MgCdGe2As4 (I-4)
functional: an optimally tuned hybrid with spin-orbit coupling
calculated band gap: 1.06 eV

InAsSe3 (R3m, no. 160)
functional: HSE06+D3
calculated band gap: 0.93 eV

GaPSe2S2 (P222, no. 16)
functional: HSE06
calculated band gap: 2.57 eV

MgNiSiO4 (Imma)
functional: r2SCAN+U
calculated band gap: 3.79 eV

Ba2ZnS3 (Pnma, no. 62)
functional: HSE06
calculated band gap: 3.03 eV
experiment: band gap 3.18 eV (powder, optical absorption spectrum)

Sc2MoO6 (P42/mnm)
functional: HSE06
calculated band gap: 3.10 eV

Zn3In2F8 (C2/m, no. 12)
functional: HSE06
calculated band gap: 3.45 eV

NaTiO(BO3) (Pnma, no. 62)
functional: r2SCAN
calculated band gap: 2.38 eV